Compound, Space group, System, measured, Theory, Remark, V/N [Å^3/atom]
trigonal CSi₅, No. 156, -, -, DFT-PBEsol, -, 17
orthorhombic ordered Ga₀.₈Al₀.₂As, No. 44, -0.75% uniaxial strain along [100], -, DFT-PBEsol, -, 23
cubic vanadium gallium oxide (V₂GaO₄), No. 227, -, -, SevenNet-l3i5 (machine-learned potential), -, 11
TaWC2, Imm2, -, -, DFT-PBEsol, -, 11
SiGe3, P-6m2, -, -, GFN1-xTB (tight binding), -, 24
wurtzite InSb, -, -, InSb (F-43m): volume = 34.12 Å³/atom (diffraction), DFT (LDA), -, 33
monoclinic LaBa₂SbO₆, No. 12, -, -, DFT-PBEsol, -, 16
Mo3ReS8, Imm2, +1.2% uniaxial strain along [100], -, GFN1-xTB (tight binding), doubtful: it relaxed to a cell whose proportions differ from the given one's by over 8%, 18
cubic calcium tin lead oxide (Ca₂SnPbO₆), No. 225, -, -, DFT-PBE, -, 14
Sr2ZrHfO6, P4mm, -, -, DFT-PBE, -, 14
trigonal ordered InSe₀.₂₅S₀.₇₅, No. 164, +1% biaxial strain in the (0001) plane, -, PBE+D3(BJ), -, 27
tetragonal tin magnesium oxide (Sn₅MgO₆), No. 99, at 4 GPa, -, PBE+D3(BJ), -, 16
In2PAs, R3m, -, -, GFN1-xTB (tight binding), -, 27
α-Bi₂Mg₃, No. 164, -, -, DFT-PBEsol, -, 28
tetragonal Ag₂Na₂SeTe, No. 99, -, -, PET-OMat-S (machine-learned potential), -, 24
orthorhombic cadmium zinc fluoride (Cd₂ZnF₆), No. 71, -, -, rev-vdW-DF2, -, 12
orthorhombic titanium tungsten silicide (TiWSi₄), No. 22, -, -, PET-MAD-S 1.6 (machine-learned potential), -, 13
tetragonal In₂LaSiGe, No. 107, -, -, SevenNet-0 (machine-learned potential), -, 25
rhombohedral Sc₂Sb₂S₃Se₃, No. 160, at 1 GPa, -, PET-OMat-S+D3(BJ) (machine-learned potential), -, 23
trigonal CdMgSTe, No. 156, +1% biaxial strain in the (0001) plane, -, PW91, -, 30
rhombohedral tin lead silicide (SnPbSi₆), No. 160, -, -, GFN1-xTB (tight binding), -, 25
In4Se3S, Pm-3m, +3% uniaxial strain along [111], -, PET-OMat-S (machine-learned potential), -, 26
cubic thorium arsenide (ThAs), No. 221, -, ThAs (Fm-3m): volume = 26.62 Å³/atom (diffraction), PBEsol+SOC, -, 23
Cu2O, Pn-3m, at 2 GPa, Cu2O (Pn-3m) at ambient pressure: volume = 12.97 Å³/atom (diffraction), SevenNet-l3i5 (machine-learned potential), -, 13
tetragonal ZrGeSi₂O₈, No. 82, -, -, MACE-MPA-0 (machine-learned potential), -, 10
zincblende PbSe, -, -, "PbSe (Fm-3m): volume = 28.45 Å³/atom (120 K, diffraction)", LAK, -, 42
rhombohedral lead tin sulfide (PbSnS₂), No. 166, +1% biaxial strain in the (11-20) plane, -, PET-OMat-S (machine-learned potential), -, 26
Cd2STe, P3m1, -1% uniaxial strain along [11-20], -, PET-OMAD-S+D3(BJ) (machine-learned potential), -, 28
trigonal Li-Ag compound LiAg₂, No. 164, -, -, PET-OMat-S (machine-learned potential), -, 17
cubic sodium lanthanum hafnium oxide (NaLaHf₂O₆), No. 225, -, -, DFT-PBEsol, -, 13
hexagonal niobium molybdenum nitride (NbMo₃N₄), No. 187, -2% biaxial strain in the (10-10) plane, -, PET-OMat-S (machine-learned potential), -, 10
orthorhombic Mn-Fe-Pd compound MnFePd, No. 42, -, -, MACE-MPA-0 (machine-learned potential), -, 14